* ZnBeB2O5 [P21/c]: a learned potential, on a structure that the potential relaxed and DFT didn't volume by a learned potential, on a structure that it relaxed and DFT didn't 9.80 Å³ per atom, formation energy by a learned potential, on a structure that it relaxed and DFT didn't -2.612 eV per atom, energy above rivals by a learned potential, on a structure that it relaxed and DFT didn't 45 meV per atom
* NaH<sub>3</sub>SO<sub>5</sub> [No. 9]: a learned potential, on a structure that the potential relaxed and DFT didn't volume by a learned potential, on a structure that it relaxed and DFT didn't 10.51 Å³ per atom, formation energy by a learned potential, on a structure that it relaxed and DFT didn't -1.545 eV per atom, energy above rivals by a learned potential, on a structure that it relaxed and DFT didn't -5 meV per atom; vs observed: volume = 10.83 Å³/atom (diffraction), formation enthalpy = -339.2 kcal/mol, or -1.471 eV/atom (monoclinic)
* TiCuBeP2 [P3m1]: a learned potential, on a structure that the potential relaxed and DFT didn't volume by a learned potential, on a structure that it relaxed and DFT didn't 13.77 Å³ per atom, formation energy by a learned potential, on a structure that it relaxed and DFT didn't -0.517 eV per atom, energy above rivals by a learned potential, on a structure that it relaxed and DFT didn't 121 meV per atom
* HfAs [No. 194]: a learned potential, on a structure that the potential relaxed and DFT didn't volume by a learned potential, on a structure that it relaxed and DFT didn't 19.98 Å³ per atom, formation energy by a learned potential, on a structure that it relaxed and DFT didn't -1.142 eV per atom, energy above rivals by a learned potential, on a structure that it relaxed and DFT didn't 42 meV per atom
* InYSb₂O₈ [P-31m, no. 162]: a learned potential, on a structure that the potential relaxed and DFT didn't volume by a learned potential, on a structure that it relaxed and DFT didn't 12.64 Å³ per atom, formation energy by a learned potential, on a structure that it relaxed and DFT didn't -2.231 eV per atom, energy above rivals by a learned potential, on a structure that it relaxed and DFT didn't 48 meV per atom
* SrS<sub>5</sub>O<sub>16</sub> [No. 1]: a learned potential, on a structure that the potential relaxed and DFT didn't volume by a learned potential, on a structure that it relaxed and DFT didn't 14.57 Å³ per atom, formation energy by a learned potential, on a structure that it relaxed and DFT didn't -1.584 eV per atom, energy above rivals by a learned potential, on a structure that it relaxed and DFT didn't 31 meV per atom
* Cr<sub>4</sub>NiH<sub>5</sub> [No. 119]: a learned potential, on a structure that the potential relaxed and DFT didn't volume by a learned potential, on a structure that it relaxed and DFT didn't 7.54 Å³ per atom, formation energy by a learned potential, on a structure that it relaxed and DFT didn't 0.119 eV per atom, energy above rivals by a learned potential, on a structure that it relaxed and DFT didn't 130 meV per atom
* BaPd<sub>2</sub>Zn<sub>2</sub> [No. 139]: a learned potential, on a structure that the potential relaxed and DFT didn't volume by a learned potential, on a structure that it relaxed and DFT didn't 20.85 Å³ per atom, formation energy by a learned potential, on a structure that it relaxed and DFT didn't -0.535 eV per atom, energy above rivals by a learned potential, on a structure that it relaxed and DFT didn't 54 meV per atom
* Mg<sub>2</sub>Zn [No. 139]: a learned potential, on a structure that the potential relaxed and DFT didn't volume by a learned potential, on a structure that it relaxed and DFT didn't 19.37 Å³ per atom, formation energy by a learned potential, on a structure that it relaxed and DFT didn't -0.033 eV per atom, energy above rivals by a learned potential, on a structure that it relaxed and DFT didn't 31 meV per atom
* Be4S3O13 [F-43c]: a learned potential, on a structure that the potential relaxed and DFT didn't volume by a learned potential, on a structure that it relaxed and DFT didn't 14.51 Å³ per atom, formation energy by a learned potential, on a structure that it relaxed and DFT didn't -2.174 eV per atom, energy above rivals by a learned potential, on a structure that it relaxed and DFT didn't 43 meV per atom
* CaLu<sub>3</sub>Sb<sub>2</sub>O<sub>4</sub> [No. 38]: a learned potential, on a structure that the potential relaxed and DFT didn't volume by a learned potential, on a structure that it relaxed and DFT didn't 19.30 Å³ per atom, formation energy by a learned potential, on a structure that it relaxed and DFT didn't -2.805 eV per atom, energy above rivals by a learned potential, on a structure that it relaxed and DFT didn't 152 meV per atom